Within DFT (PBE), RuWN2 (P3m1) is found to have an average DOS within approximately ±0.2 eV of the Fermi level of 0.552 states/eV per atom and a ⟨v$_{F}$⟩ of 3.839 10⁵ m/s.
The V$_\text{Te}^{×}$ defect (6-fold site) in a sheet of SnSb$_{2}$Te$_{4}$ (28-atom cell) was studied in PBE+D3 (remark: doubtful), where its E$_{vac}$ − E$_{CBM}$ equals 4.12 eV.
Within r2SCAN+D3(BJ), CdZn3O4 (P3m1) (remark: doubtful: it includes the strain energy of another functional's geometry) is found to have a formation enthalpy of -1.47 eV atom⁻¹.
Within DFT (PBEsol), Mg$_{4}$SO$_{3}$ (Pm$\bar{3}$m) is found to have a mean electronic dielectric constant ε$_{∞}$ of 3.923, a direction-averaged n(0) of 1.981 and a birefringence n$_{∥}$ − n$_{⊥}$ relative to the optic axis of 0.000.
The Al$_\text{Pd}^{×}$ defect in CsCl-type PdAl (32-atom cell, Al-rich) was studied in PET-OMat-S (machine-learned potential), where its E$_{form}$ equals 0.13 eV.
Within HSE06@PBE, SrBiS$_{2}$F (P4/nmm) is found to have a calculated energy band gap of 1.13 eV. Experimentally, it has a band gap of 1.07 eV (tetragonal layered, powder, optical absorption).
Within DFT (PBEsol), a (10$\bar{1}$0)-oriented surface of HfTi$_{2}$N$_{3}$ (P$\bar{3}$m1) (7.9 Å film) is found to have an average nearest-neighbor distance of 2.018 Å, a z$_{max}$ − z$_{min}$ of the slab's atomic positions of 6.760 Å and a closest atom–atom distance of 1.939 Å.
The V$_\text{As}^{×}$ defect in zinc-blende InAs (F$\bar{4}$3m) (32-atom cell, In-rich) was studied in WC (remark: doubtful: it includes the strain energy of another functional's geometry), where its E$_{form}$ equals 2.08 eV.
L12 Ag3Au (Pm-3m) was studied in RPBE, where its bulk modulus K equals 80 GPa.
A (001)-oriented surface of WGeSi (Cmcm) (4.6 Å film) was studied in DFT (r2SCAN), where its workfunction equals 4.70 eV.
CoNiCu (P3m1) was studied in DFT (PBEsol), where its lattice constant a equals 2.462 Å and its unit-cell parameter c equals 6.098 Å.
Within DFT (PBE), the (11-20) surface of LaYO3 (P3m1) (7.6 Å film) is found to have an IP of 4.17 eV.
Within DFT (PBEsol), the Ga$_\text{Sn}$ defect (site 3 of 3) in Ni$_{2}$Au$_{2}$In$_{3}$Sn$_{3}$ (P3m1) (16.7% Ga) is found to have an average DOS within approximately ±0.4 eV of the Fermi level of 0.357 states/eV per atom.
A (001)-oriented surface of tetragonal scheelite BiVO$_{4}$ (5.8 Å film) was studied in DFT (PBEsol), where its E$_{vac}$ − E$_{CBM}$ equals 4.67 eV.
Within DFT (PBE), a (110) film of YScInN3 (about 10 Å thick, with La for the outermost Y) is found to have an IP of 2.90 eV.
A (10$\bar{1}$0)-oriented surface of hexagonal BaCl$_{2}$ (20.8 Å film) was studied in DFT (PBEsol), where its average nearest-neighbor distance equals 3.068 Å, its z$_{max}$ − z$_{min}$ of the slab's atomic positions equals 19.61 Å and its closest atom–atom distance equals 2.943 Å.
Nb2CN (R-3m) was studied in SevenNet-0 (machine-learned potential), where its formation enthalpy equals -0.77 eV atom⁻¹.
A (11$\bar{2}$0)-oriented surface of KCaCO$_{3}$F (P$\bar{6}$m2) (12.7 Å film) was studied in DFT (PBEsol), where its E$_{surf}$ equals 0.46 J/m2.
Within DFT (PBEsol), the Sn$_\text{Al}$ defect in AlAs (Imm2) (under -1.5% of biaxial strain in the (110) plane, 1 in 16) is found to have a lattice constant a of 3.957 Å, a b of 4.115 Å, a unit-cell parameter c of 5.596 Å, an average distance from the impurity site to the 4 nearest atoms of 2.630 Å and a ΔV$_{atom}$/V$_{atom}$ of 1.398 %.
Within DFT (PBEsol), the S$_\text{F}$ defect in CaF$_{2}$ (Fm$\bar{3}$m) (1 in 16) (remark: doubtful: the cells may differ in a second way, such as a distortion that only some of them made, so their differences needn't come from the stated change) is found to have an energy of substitution of 7.35 eV.
The (110) surface of MnRhP4 (P2/m) (4.8 Å film) was studied in DFT (PBE) (remark: doubtful), where its calculated energy band gap equals 0.00 eV.
geikielite (MgTiO3) (R-3) was studied in DFT (PBE), where its formation enthalpy equals -2.95 eV atom⁻¹. As measured, it has a formation enthalpy of -1570 kJ/mol (298 K, Kubaschewski's thermochemical tables).
Within DFT (PBEsol), ordered In$_{0.5}$Ga$_{0.5}$AlPN (Pm) (remark: doubtful: it includes the strain energy of another functional's geometry) is found to have a mixing energy relative to InGaAl$_{2}$N$_{4}$ and InGaAl$_{2}$P$_{4}$ in the Pm structure of 204.8 meV per atom.
Within CHGNet 0.3.0 (machine-learned potential), a 2D sheet of HfSn$_{2}$Te$_{4}$SSe is found to have a mixing enthalpy ΔH$_{mix}$ with respect to HfSn$_{2}$S$_{5}$Se and HfSn$_{2}$Te$_{5}$Se in the same 2D structure of 24.76 meV per atom.